According to PBE, TaVO5 (I4mm, tetragonal) has a mean atomic volume of 17 A^3/atom. Measurements on TaVO5 (Pnma) find a volume of 16.19 Å³/atom (diffraction).
According to revPBE, NiCdBi8 (C222) has a mean atomic volume of 31 A^3/atom.
According to PBEsol, NaLaHf2O6 (P4/mmm, tetragonal) has a mean atomic volume of 14 A^3/atom.
According to SevenNet-0 (machine-learned potential), KBe2BO3F2 (R32, rhombohedral) (geometry optimized from trigonal R32) has a mean atomic volume of 12 A^3/atom. When KBe2BO3F2 (R32) is measured, the volume is 11.78 Å³/atom (diffraction).
According to EAM (force field), FePt3 (P4/mmm) has a mean atomic volume of 14 A^3/atom. In experiments on FePt3 (Pm-3m), the volume is 14.42 Å³/atom (diffraction).
At the PET-OMat-S (machine-learned potential) level, GeSi7C8 (P3m1) (-0.75% uniaxial strain along [0001]) shows a mean atomic volume of 11 A^3/atom.
At the r2SCAN level, zinc pyroarsenate (C2/m, monoclinic) ((010) biaxial strain, ε = -1%) shows a mean atomic volume of 12 A^3/atom. In the lab, unstrained Zn2As2O7 (C2/c) shows a volume of 12.13 Å³/atom (240 K, diffraction).
At the CHGNet 0.3.0 (machine-learned potential) level, Ge3Si3N8 (Cc) (+3% biaxial strain in the (001) plane) shows a mean atomic volume of 12 A^3/atom.